{"compound": "SiSH2", "space_group": "Cm", "method": "rev-vdW-DF2", "average volume per atom [Å³/atom]": 18.0}
{"compound": "tetragonal lead(II) oxide", "space_group": "P4_2/mnm", "method": "DFT (PBEsol)", "lowest zone-center optical phonon frequency (negative if imaginary) [cm-1]": -245.8}
{"compound": "cubic TaPtCu4", "space_group": "F-43m", "method": "DFT-LDA", "ΔE_f [eV per atom]": -0.19}
{"compound": "tetragonal HfZrGe2O8", "space_group": "I-4", "method": "DFT-LDA", "bulk modulus B [GPa]": 249}
{"compound": "hexagonal WHf3S8", "space_group": "P-6m2", "method": "r2SCAN+D3(BJ)", "ΔE_f [eV per atom]": -1.42}
{"compound": "monoclinic BaSrAu4Ag2Zn4", "space_group": "C2/m", "system": "at 1.5 GPa", "method": "BEEF-vdW", "theoretical band gap [eV]": 0.00}
{"compound": "monoclinic GaAlS2Se", "space_group": "Cm", "system": "-0.5% biaxial strain in the (100) plane", "method": "PET-OMAD-S (machine-learned potential)", "lowest zone-center optical phonon frequency (negative if imaginary) [cm-1]": 74.88}
{"compound": "Zr2RuIn", "space_group": "P4/mmm", "system": "on the lattice of Zr2FeIn", "method": "r2SCAN meta-GGA", "remark": "doubtful: it relaxed to a cell whose proportions differ from the given one's by over 8%", "lowest zone-center optical phonon frequency (negative if imaginary) [cm-1]": 102.4}
{"compound": "rhombohedral CdAl4P4Te", "space_group": "R3m", "system": "+2% uniaxial strain along [11-20]", "method": "DFT (PBEsol)", "remark": "without LO-TO splitting", "highest-frequency Γ mode without LO–TO splitting [cm-1]": 439}
{"compound": "orthorhombic Zr4AuCu", "space_group": "Cmmm", "method": "MACE-MPA-0 (machine-learned potential)", "average volume per atom [Å³/atom]": 20.4}
{"compound": "monoclinic CsRbOsO2F4", "space_group": "Cm", "method": "r2SCAN meta-GGA", "remark": "doubtful", "electron effective mass [m_0]": 4.46}
{"compound": "cadmium tin phosphide chalcopyrite", "system": "+4.5% shear strain between [110] and [001]", "method": "DFT-LDA", "remark": "without LO-TO splitting", "highest-frequency Γ mode without LO–TO splitting [cm-1]": 350}
{"compound": "monoclinic SOI2", "space_group": "P2_1/m", "method": "HSE06+D3(BJ)", "theoretical band gap [eV]": 2.08}
{"compound": "SrPbCl4", "space_group": "P4/mmm", "method": "optB88-vdW", "bulk modulus B [GPa]": 38}
{"compound": "monoclinic Ga2In2As2PSb", "space_group": "P2", "method": "DFT-LDA", "remark": "without LO-TO splitting", "highest-frequency Γ mode without LO–TO splitting [cm-1]": 315}
{"compound": "In6NP4As", "space_group": "R3", "system": "-2% biaxial strain in the (0001) plane", "method": "r2SCAN+rVV10", "E(ε) − E(0) [meV/atom]": 9.560, "⟨σ_∥⟩ (tension positive) [GPa]": -3.291}
{"compound": "L12 AgCu3", "space_group": "Pm-3m", "system": "on the lattice of PdCu3", "method": "DFT-LDA", "density of states N(E) averaged over approximately E_F ± 0.2 eV [states/eV per atom]": 0.310}
{"compound": "tetragonal Hf2RhCu", "space_group": "P4/mmm", "method": "r2SCAN meta-GGA", "density ρ [g cm⁻³]": 12.81, "mean nearest-neighbour distance [Å]": 2.799, "lattice parameter a [Å]": 3.227, "cell parameter along the c axis [Å]": 6.512, "mean distance between the copper site and the 14 closest atoms [Å]": 2.984}
{"compound": "monoclinic CdZn2Te3", "space_group": "Cc", "method": "DFT (PBEsol)", "average volume per atom [Å³/atom]": 29.8}
{"compound": "monoclinic silica", "space_group": "C2", "system": "-1.6% biaxial strain in the (010) plane", "experiment": "unstrained SiO2 (P42/mnm): highest zone-centre phonon = 966.2 cm⁻¹ (Raman)", "method": "r2SCAN meta-GGA", "remark": "without LO-TO splitting", "highest-frequency Γ mode without LO–TO splitting [cm-1]": 1224}
{"compound": "orthorhombic Cs2TiSe3", "space_group": "Cmcm", "system": "-1% biaxial strain in the (010) plane", "method": "HSE06 hybrid DFT", "lattice parameter a [Å]": 12.99, "b-axis lattice constant [Å]": 9.534, "cell parameter along the c axis [Å]": 6.801, "density ρ [g cm⁻³]": 4.340, "mean nearest-neighbour distance [Å]": 2.832, "shortest Se–neighbor distance in the first coordination shell [Å]": 2.349}
{"compound": "orthorhombic MgAg2SiSe4", "space_group": "Pmn2_1", "method": "r2SCAN meta-GGA", "remark": "without LO-TO splitting", "highest-frequency Γ mode without LO–TO splitting [cm-1]": 428}
{"compound": "orthorhombic RuGa2", "space_group": "Fddd", "system": "at 3 GPa", "method": "DFT-LDA", "average volume per atom [Å³/atom]": 13.3}
{"compound": "rhombohedral VGaF6", "space_group": "R-3", "system": "on the lattice of NiGaF6", "method": "WC", "net spin moment [μB per atom]": 0.25}
{"compound": "rhombohedral Pb3CdSe2Te2", "space_group": "R3m", "method": "GFN1-xTB (tight binding)", "average volume per atom [Å³/atom]": 27.6}
{"compound": "orthorhombic ScTiNO2", "space_group": "I2_12_12_1", "method": "HSE06 hybrid DFT", "ΔE_f [eV per atom]": -2.73}
{"compound": "rhombohedral MgLu2HfO6", "space_group": "R-3", "method": "DFT-LDA", "remark": "doubtful", "hole effective mass (harmonic mean over directions) [m_0]": 4.250}
{"compound": "Te2Se", "space_group": "R3m", "system": "at 0.5 GPa", "method": "PET-MAD-S 1.6+D3(BJ) (machine-learned potential)", "lowest zone-center optical phonon frequency (negative if imaginary) [cm-1]": 80.49, "average lattice thermal conductivity at 300 K [W/m·K]": 2.355, "κ_L (⊥ c, 300 K) [W/m·K]": 2.984, "κ_L,c(300 K) [W/m·K]": 1.097, "average lattice thermal conductivity of the isotopically pure crystal at 300 K [W/m·K]": 2.370}
{"compound": "orthorhombic BaSrPd2Ge6", "space_group": "Amm2", "method": "SevenNet-l3i5 (machine-learned potential)", "isotropic aggregate V_S [km s⁻¹]": 1.607, "elastic Debye temperature θ_D [K]": 192.9}
{"compound": "orthorhombic Sr2CdSe3", "space_group": "Immm", "method": "TM", "average volume per atom [Å³/atom]": 27.8}
{"compound": "CdI2-type hafnium diselenide", "system": "-2.4% biaxial strain in the (0001) plane", "experiment": "unstrained HfSe2 (P-3m1): band gap = 1.1 eV", "method": "r2SCAN0", "theoretical band gap [eV]": 1.68}
{"compound": "trigonal In7AlN4P4", "space_group": "P3m1", "method": "vdW-DF3-opt2", "theoretical band gap [eV]": 0.00}